crystal; symmetry; case; observed; method; remark; result
La2ScAlO6; I4/m, no. 87; -; -; DFT (PBEsol); -; "lattice constant a 5.494 Å; lattice constant c 7.852 Å; density 6.246 g/cm³; mean distance to the nearest neighbour 2.030 Å; shortest distance from Al to its first shell of neighbours 1.884 Å; longest distance from Al to its first shell of neighbours 1.916 Å"
B3 zinc monoxide; -; +1.6% uniaxial strain along [111]; unstrained ZnO (P63mc): volume = 11.90 Å³/atom (293 K, diffraction); rigid-ion Morse (force field); -; volume 11.7 Å³/atom
TiRu3O8; Immm; -0.8% biaxial strain in the (001) plane; -; DFT (PBE); -; theoretical band gap 0.00 eV
Si2N2O (disilicon dinitride oxide); Cmc2_1, no. 36; -1.2% biaxial strain in the (010) plane; -; DFT (PBE); doubtful; hole mass (harmonic mean over directions) 2.780 m_e
HfSnP2Cl2; Pm, no. 6; -; -; DFT (PBEsol); doubtful: it includes the strain energy of another functional's geometry; energy of formation -0.81 eV/atom
TiNbO4; I-4m2; -; -; DFT (PBE); -; "lattice constant a 3.925 Å; lattice constant c 9.784 Å; density 4.511 g/cm³; mean distance to the nearest neighbour 2.006 Å"
GeZr2O6; C2, no. 5; -; -; rigid-ion Morse (force field); doubtful: it relaxed to a cell whose proportions differ from the given one's by over 8%; volume 17.5 Å³/atom
ordered Ge0.75Si0.25; P3m1, no. 156; -; -; DFT (PBE); -; lowest optical phonon at the zone centre (negative if imaginary) 60.69 cm⁻¹
chalcopyrite silver aluminium diselenide; -; -; volume = 23.83 Å³/atom (diffraction); MACE-MPA-0 (machine-learned potential); -; volume 25.4 Å³/atom
otavite (cadmium(II) carbonate); R-3c, no. 167; +3% biaxial strain in the (0001) plane; -; HSE06@PBE; -; theoretical smallest direct gap 5.256 eV
NiAl3 (nickel trialuminide); I4/mmm, no. 139; -; -; DFT (PBE); without LO-TO splitting; top optical phonon 366 cm-1
Y3Si6N11; P4bm; -2.25% biaxial strain in the (110) plane; -; GFN1-xTB (tight binding); doubtful; hole mass (harmonic mean over directions) 4.124 m_e
Sc2TaNbO8; P2; -2.4% uniaxial strain along [100]; -; TPSS; -; hole mass (harmonic mean over directions) 1.259 m_e
Zn2HfSiO6; R3, no. 146; -; -; DFT (PBEsol); -; hole mass (harmonic mean over directions) 2.901 m_e
ZnSe (zinc monoselenide); P3m1, no. 156; -; ZnSe (F-43m): band gap = 2.6 eV (0 K); DFT (PBE); -; theoretical band gap 1.18 eV
Sc2InGa3N6; Pm, no. 6; -; -; PET-OMat-S (machine-learned potential); -; energy of formation -0.58 eV/atom